First-principles data

Li2HfWO6 in R3, V substituting for Hf, 1 in 4 | PW91 | highest spin moment of any atom 0.860 μ_B
rhombohedral ordered TiCl1.5Br1.5 in R3, No. 146, 2D sheet, 2 ML | r2SCAN+D3(BJ)-ATM | highest spin moment of any atom 0.816 μ_B
monoclinic ordered KCl0.8I0.2 in C2/m, No. 12, neutral Cl vacancy (site 2 of 2), 30-atom supercell | r2SCAN meta-GGA | highest spin moment of any atom 0.011 μ_B
FeSiO3 in C2/c, (001) surface, 7.5 Å film | DFT (PBE) | highest spin moment of any atom 3.430 μ_B
orthorhombic NiGaS2Br2 in Pmm2, No. 25 | HSE06 hybrid DFT (remark: doubtful) | highest spin moment of any atom 0.221 μ_B
MoOS in F-43m, (110) surface, 5.9 Å film | DFT (PBE) (remark: doubtful) | highest spin moment of any atom 1.639 μ_B
Cu, (110)-oriented slab, thickness ~10 Å, Ni replacing the outermost Cu atoms | DFT-LDA | highest spin moment of any atom 0.295 μ_B
monoclinic Na2Cu2TeO6 in C2/m, No. 12 | r2SCAN meta-GGA | highest spin moment of any atom 0.650 μ_B
GaAlN2 in P3m1, neutral Ga vacancy, 36-atom cell | DFT (PBE) | highest spin moment of any atom 0.603 μ_B
rhombohedral TiAl3O6 in R3, No. 146 | DFT (PBEsol) | highest spin moment of any atom 0.860 μ_B | alloy formation enthalpy from the R-3c parent compounds Al2O3 and Ti2O3 101.8 meV atom⁻¹
triclinic MnSb2F12 in P-1, No. 2, 2D sheet, 1-layer-thick film | DFT-LDA | highest spin moment of any atom 4.829 μ_B
tetragonal K2PdCl4 in P4/mmm, No. 123, Ba incorporated on the K sublattice, +0.75% (001) epitaxial strain, dopant fraction 1/8 | HSE06 hybrid DFT | highest spin moment of any atom 0.184 μ_B
tetragonal ZnCo2S4 in I4_1/amd, No. 141, Sb incorporated on the Zn sublattice, sublattice concentration 1/4 | B3LYP | highest spin moment of any atom 0.237 μ_B
CuPt-ordered Ga2PAs in R3m, neutral P vacancy, 28-atom cell | DFT (PBEsol) | highest spin moment of any atom 0.071 μ_B
GeBi2Te4, Ti incorporated on the Bi sublattice (site 2 of 2) in a sheet, sublattice concentration 1/8 | r2SCAN meta-GGA | highest spin moment of any atom 0.783 μ_B
cubic V3Al in Pm-3n, No. 223, Ga incorporated on the Al sublattice, Ga doping level: 25% | DFT (PBE) | highest spin moment of any atom 0.154 μ_B
trigonal Co2NiCu2 in P3m1, No. 156, Li incorporated on the Cu sublattice (site 4 of 4), Li doping level: 25% | DFT (PBEsol) | highest spin moment of any atom 1.632 μ_B
CdO in Fm-3m, Cr substituting for Cd, 12.5% Cr | HSE06 hybrid DFT | highest spin moment of any atom 3.109 μ_B
Hf3VO8 in C2/m | PW91 | highest spin moment of any atom 0.967 μ_B
spinel CdCr2S4 in Fd-3m | AM05 | highest spin moment of any atom 3.083 μ_B [measured: ordered moment = 3 μB (normal cubic spinel, single crystal, for Cr, 2 K, SQUID magnetometry)]
rhombohedral BiFeO3 in R3c, No. 161 | DFT-LDA | highest spin moment of any atom 3.860 μ_B [measured: ordered moment = 3.8 μB (for Fe, approximate)]
rhombohedral ordered Ga0.5Al1.5O3 in R3, No. 146, Sn incorporated on the Al sublattice (site 2 of 3), Sn doping level: 16.7% | SCAN | highest spin moment of any atom 0.351 μ_B
Mn2CoAu in P4/mmm, (110) surface, 6.3 Å film | DFT (PBEsol) (remark: not the ground state; doubtful: differences from other cells or methods may come from unequal k-meshes, smearings or other settings) | highest spin moment of any atom 3.552 μ_B
triclinic Si6CN7 in P1, No. 1, intermediate defect pair | DFT (PBEsol) | highest spin moment of any atom 0.358 μ_B | E(pair) − E(isolated defects) -0.163 eV
monoclinic MnWO4 in P2/c, No. 13 | PBE+U | highest spin moment of any atom 4.464 μ_B [measured: ordered moment = 4.42 μB (for Mn)]
(1 0 0)-oriented orthorhombic MnPBr surface in Pca2_1, No. 29, 8.8 Å slab | DFT-LDA (remark: not the ground state) | highest spin moment of any atom 3.985 μ_B
tetragonal Ge5HfN8 in I-4, No. 82, Al incorporated on the Ge sublattice (site 2 of 2), sublattice concentration 1/10 | DFT (PBEsol) | highest spin moment of any atom 0.062 μ_B
monoclinic MgSiO3 in C2/m, No. 12, neutral Mg vacancy, 30-atom supercell | DFT (PBE) | highest spin moment of any atom 0.502 μ_B
CoGa, (110)-oriented slab, thickness ~12 Å, Hf replacing the outermost Ga atoms | DFT (PBEsol) (remark: doubtful) | highest spin moment of any atom 0.000 μ_B
(1 1 1)-oriented cubic GdPd3 surface in Pm-3m, No. 221, 9.4 Å slab | DFT (PBE) | highest spin moment of any atom 7.133 μ_B
tetragonal Zr3GeO8 in I-42m, No. 121, vanadium incorporated on the Zr sublattice (4-fold site), V doping level: 16.7% | DFT (PBE) (remark: doubtful) | highest spin moment of any atom 0.933 μ_B
(11-20)-oriented rhombohedral AgCrTe2 surface in R3m, No. 160, 6.2 Å slab | r2SCAN meta-GGA | highest spin moment of any atom 3.418 μ_B